{"formula": "In3Ga2Sb5", "sg": "Cm", "case": "Al substituting for Ga, 1 in 6", "xc": "HSE06", "calculated widest gap near the Fermi level [eV]": 0.453, "calculated gap between filled and empty levels [eV]": 0.453}
{"formula": "Y₄Sc₃InN₈", "sg": "No. 160", "case": "v_{Sc}× defect (site 3 of 3), periodic cell with 48 atoms", "xc": "PBEsol", "remark": "doubtful: the moment doesn't fit the electron count, so bands are partly filled on this k-mesh", "calculated widest gap near the Fermi level [eV]": 0.537, "calculated gap between filled and empty levels [eV]": 0.000}
{"formula": "Ag3Cu3P2S8", "sg": "P1", "case": "Pb substituting for Ag (site 3 of 3), 1 in 6", "expt.": "undoped Ag1.5Cu1.5PS4 (alloy, Pmn21): band gap = 2.37 eV (diffuse reflectance)", "xc": "HSE06", "calculated widest gap near the Fermi level [eV]": 0.829, "calculated gap between filled and empty levels [eV]": 0.812, "net spin moment of the cell [μB]": 1, "largest spin moment on one atom [μB]": 0.219}
{"formula": "Mg₃Pb₅S₈", "sg": "No. 38", "case": "v_{Pb}× defect (site 2 of 4), periodic cell with 32 atoms", "xc": "WC", "calculated widest gap near the Fermi level [eV]": 1.212, "calculated gap between filled and empty levels [eV]": 0.000}
{"formula": "RbMgBi", "sg": "No. 129", "case": "Te_{Bi} defect, substitution level 1/8", "xc": "HSE06", "calculated widest gap near the Fermi level [eV]": 0.861, "calculated gap between filled and empty levels [eV]": 0.000}
{"formula": "Zn₂SSe", "sg": "No. 1", "case": "Al_{Zn} defect (site 3 of 8), substitution level 1/16", "xc": "HSE06", "calculated widest gap near the Fermi level [eV]": 2.515, "calculated gap between filled and empty levels [eV]": 0.000}
{"formula": "MoReS₄", "case": "freestanding sheet", "xc": "LDA", "calculated widest gap near the Fermi level [eV]": 0.720, "calculated gap between filled and empty levels [eV]": 0.322}
{"formula": "BeCd₄Te₅", "sg": "No. 44", "case": "v_{Te}× defect (next to 1 Be), periodic cell with 30 atoms", "xc": "DD-RSH-CAM", "calculated widest gap near the Fermi level [eV]": 2.138, "calculated gap between filled and empty levels [eV]": 2.138}
{"formula": "LuF₃ (lutetium fluoride)", "sg": "No. 221", "case": "S_{F} defect, substitution level 1/24", "xc": "HSE06", "calculated widest gap near the Fermi level [eV]": 3.432, "calculated gap between filled and empty levels [eV]": 2.611, "net spin moment of the cell [μB]": 1, "largest spin moment on one atom [μB]": 0.746}
{"formula": "K₄PdP₂S₈", "sg": "No. 2", "case": "Te_{S} defect (site 4 of 4), substitution level 1/16", "xc": "RS-DDH", "calculated widest gap near the Fermi level [eV]": 3.310, "calculated gap between filled and empty levels [eV]": 3.310}
{"formula": "enargite Cu₃AsS₄", "expt.": "band gap = 1.24 eV", "xc": "MS-B86bl", "calculated widest gap near the Fermi level [eV]": 0.926, "calculated gap between filled and empty levels [eV]": 0.124}
{"formula": "Cs2LaBiSe4", "sg": "P2/m", "case": "Pb substituting for Bi, 1 in 4", "xc": "HSE06", "calculated widest gap near the Fermi level [eV]": 2.114, "calculated gap between filled and empty levels [eV]": 0.000}
{"formula": "SrSnS2", "sg": "Cm", "case": "Ba substituting for Sr, 12.5% Ba", "xc": "MS2", "calculated widest gap near the Fermi level [eV]": 0.587, "calculated gap between filled and empty levels [eV]": 0.587}
{"formula": "MgVI₄", "sg": "No. 166", "case": "Ba_{Mg} defect, substitution level 1/4", "xc": "HSE06+D3(BJ)", "calculated widest gap near the Fermi level [eV]": 3.695, "calculated gap between filled and empty levels [eV]": 3.695, "net spin moment of the cell [μB]": 12, "largest spin moment on one atom [μB]": 2.858}
{"formula": "In₂GaAlN₄", "sg": "No. 38", "case": "v_{In}× defect, periodic cell with 32 atoms", "xc": "revPBE0", "calculated widest gap near the Fermi level [eV]": 0.975, "calculated gap between filled and empty levels [eV]": 0.975, "net spin moment of the cell [μB]": 3, "largest spin moment on one atom [μB]": 0.689}
{"formula": "Cd2HgSeTe2", "sg": "Cmc21", "xc": "HSE06", "calculated widest gap near the Fermi level [eV]": 0.981, "calculated gap between filled and empty levels [eV]": 0.981}
{"formula": "Ga₄Al₂P₅As", "sg": "No. 156", "xc": "mBJ", "calculated widest gap near the Fermi level [eV]": 2.112, "calculated gap between filled and empty levels [eV]": 2.112}
{"formula": "MgInAlO₄", "sg": "No. 8", "case": "Cd_{Al} defect (4-fold site), substitution level 1/4", "xc": "LDA", "calculated widest gap near the Fermi level [eV]": 2.223, "calculated gap between filled and empty levels [eV]": 0.000}
{"formula": "Cr₂CoGaO₆", "sg": "No. 146", "case": "Ni_{Co} defect, dopant: Ni, 25%", "xc": "HSE06", "calculated widest gap near the Fermi level [eV]": 2.391, "calculated gap between filled and empty levels [eV]": 0.438, "net spin moment of the cell [μB]": 25, "largest spin moment on one atom [μB]": 2.882}
{"formula": "Sn₂Ge₂Si₃", "sg": "No. 1", "xc": "BLYP", "calculated widest gap near the Fermi level [eV]": 0.225, "calculated gap between filled and empty levels [eV]": 0.225}
{"formula": "thoreaulite (Ta₂SnO₆)", "case": "Nb_{Sn} defect, substitution level 1/4", "xc": "PBEsol", "calculated widest gap near the Fermi level [eV]": 1.681, "calculated gap between filled and empty levels [eV]": 0.040}
{"formula": "Pt₄S₃Se₅", "case": "N_{Se} defect (site 4 of 5) in a sheet, dopant: N, 20%", "xc": "r2SCAN", "calculated widest gap near the Fermi level [eV]": 0.680, "calculated gap between filled and empty levels [eV]": 0.000}
{"formula": "SrB₂S₄", "sg": "No. 9", "case": "Cl_{S} defect (site 2 of 4), substitution level 1/24", "xc": "HISS", "remark": "doubtful: the cell isn't fully relaxed", "calculated widest gap near the Fermi level [eV]": 2.583, "calculated gap between filled and empty levels [eV]": 1.285, "net spin moment of the cell [μB]": 1, "largest spin moment on one atom [μB]": 0.292}
{"formula": "Rb₂FeSe₂O₆", "sg": "No. 166", "case": "Oᵢ× defect, periodic cell with 44 atoms", "xc": "vdW-DF-cx", "remark": "doubtful", "calculated widest gap near the Fermi level [eV]": 0.526}